{"compound": "Al1 As1 Ga3 N3", "space_group": "P3m1, no. 156", "system": "[1-100], [11-20] shear strain component = +3.6%", "method": "PET-OMat-S (machine-learned potential)", "remark": "without LO-TO splitting", "highest optical phonon frequency at Γ [cm^-1]": 610}
{"compound": "barium manganese arsenide BaMnAs", "space_group": "P4/nmm, no. 129", "method": "PBEsol", "lowest optical phonon frequency at Γ (imaginary shown as negative) [cm^-1]": 62.49}
{"compound": "Ag1 C1 N1 S1", "space_group": "R3m, no. 160", "system": "+1% axial strain in the [1-100] direction", "method": "PBEsol", "static k value": 5.7}
{"compound": "titanium cobalt silicide TiCoSi", "space_group": "P-62m, no. 189", "system": "-1.2% axial strain in the [11-20] direction", "method": "PET-MAD-S 1.6 (machine-learned potential)", "remark": "without LO-TO splitting", "highest optical phonon frequency at Γ [cm^-1]": 442}
{"compound": "Ag1 P1 S1", "space_group": "Pnma, no. 62", "system": "(001)-plane biaxial strain: +2.4%, cell clamped out of plane", "method": "HSE06", "calculated band-gap energy [eV]": 0.84}
{"compound": "As1 K4 Na2 P1", "space_group": "P-6m2, no. 187", "method": "HSE06", "volume [Å^3/atom]": 31.6}
{"compound": "cadmium mercury selenide CdHgSe2", "space_group": "R3m, no. 160", "method": "PBEsol", "remark": "without LO-TO splitting", "highest optical phonon frequency at Γ [cm^-1]": 185}
{"compound": "calcium silver gallium silicide CaAgGa2Si", "space_group": "Imm2, no. 44", "method": "PBEsol", "volume [Å^3/atom]": 18.9}
{"compound": "NaO3", "space_group": "P21", "system": "+0.5% uniaxial strain along [001]", "method": "PET-OMat-S (machine-learned potential)", "volume [Å^3/atom]": 14.1, "lab value": "unstrained NaO3 (Imm2): volume 13.33 Å³/atom (diffraction)"}
{"compound": "BiTeF", "space_group": "P63mc", "system": "+1% biaxial strain in the (0001) plane", "method": "AM05", "E_strain [meV atom⁻¹]": 1.226, "half-trace of the in-plane stress tensor (compression negative) [GPa]": 0.725}
{"compound": "Cs2BaCa2Se4", "space_group": "C2/m", "method": "r2SCAN+D3(BJ)", "mean electronic dielectric constant ε_∞": 3.749, "static refractive index n(0) averaged over directions": 1.936}
{"compound": "ilmenite-type magnesium metastannate", "space_group": "R-3, no. 148", "method": "r2SCAN", "mean electronic dielectric constant ε_∞": 3.566, "static refractive index n(0) averaged over directions": 1.889}